We ran r2SCAN on SrCrCoPdP3 [Pnma] and found that its volume is 17 Å3/atom. We ran r2SCAN on the manganese aluminum silicide MnAlSi [P4/nmm] and found that its volume is 14 Å3/atom. When the yttrium manganese phosphide Y2Mn3P4 [C2/m] is calculated with r2SCAN+rVV10, the volume is 20 Å3/atom. Experiment gives Mg3Sb2 (P-3m1) a volume of 26.18 Å³/atom (diffraction). When α-Mg3Sb2 is calculated with r2SCANh, the volume is 26 Å3/atom.